Computed values

MS-PBEl gives Sr<sub>2</sub>AuGa<sub>3</sub> (P-6m2) a theoretical electronic band gap of 0.00 eV. DFT (r2SCAN) predicts that Ga2PN (P4/mmm) (+2.4% biaxial strain in the (001) plane, other dimensions held) (remark: without LO-TO splitting) has a highest-frequency Γ mode without LO–TO splitting of 397 cm-1. PET-OMat-S (machine-learned potential) gives TiCuAl5 (P4/mmm) a ΔH<sub>f</sub> of -0.23 eV atom⁻¹. DFT (PBEsol) predicts that Fe<sub>2</sub>As<sub>2</sub>O<sub>7</sub> (C2/m) has a cell volume per atom of 11.9 Å^3/atom. B3LYP predicts that ordered In<sub>0.6</sub>Al<sub>0.4</sub>P<sub>0.4</sub>As<sub>0.6</sub> (R3m) (ε<sub>biax</sub> = -1% in the (0001) plane) has a theoretical electronic band gap of 1.24 eV. r2SCAN+rVV10 gives TaCoCu<sub>4</sub> (F-43m) (remark: doubtful: it includes the strain energy of another functional's geometry) a ΔH<sub>f</sub> of 0.13 eV atom⁻¹. hybrid DFT (HSE06) predicts that BaCa<sub>3</sub>CdTe<sub>5</sub> (Cm) (remark: doubtful: it includes the strain energy of another functional's geometry) has a ΔH<sub>f</sub> of -1.54 eV atom⁻¹. DFT (r2SCAN) gives HfRu2Sb (P4/mmm) a cell volume per atom of 16.6 Å^3/atom. DFT-LDA gives Pb<sub>2</sub>CGe (P6<sub>3</sub>mc) a softest optical mode frequency at q = 0 (negative if unstable) of 27.57 cm-1. PET-OMat-S+D3(BJ) (machine-learned potential) predicts that silicon monophosphide (P-3m1) has a cell volume per atom of 19.3 Å^3/atom. In experiments on SiP (Cmc21), the volume is 20.64 Å³/atom (293 K, diffraction). DFT (r2SCAN) predicts that TaP (I41md) has a unit cell dimension a of 3.323 Å, a unit-cell parameter c of 11.40 Å, a ρ<sub>calc</sub> of 11.18 g/cc and an avg. NN distance r<sub>NN</sub> of 2.525 Å. Measurements on it find a = 3.318, c = 11.347 Å (body-centered tetragonal) and a density of 11.1 g/cm³. PBEsol+D3(BJ) gives ordered Mg<sub>0.5</sub>Cd<sub>0.5</sub>O (R-3m) (ε<sub>biax</sub> = +2.4% in the (0001) plane) a cell volume per atom of 11.2 Å^3/atom. r2SCAN+rVV10 gives Cu<sub>2</sub>HgGeS<sub>2</sub>Te<sub>2</sub> (Fmm2) a DOS near E<sub>F</sub> (about ±0.2 eV) of 0.075 states/eV per atom. DFT (PBEsol) predicts that GaAl<sub>2</sub>BP<sub>4</sub> (R3m) (ε<sub>biax</sub> = -2.4% in the (0001) plane) has a cell volume per atom of 17.5 Å^3/atom. DFT-LDA gives Ca10CuAg (I4/mmm) a cell volume per atom of 33.3 Å^3/atom. r2SCAN+SOC predicts that La<sub>2</sub>YLuPSbBi<sub>2</sub> (Pm) has a ΔH<sub>f</sub> of -1.31 eV atom⁻¹.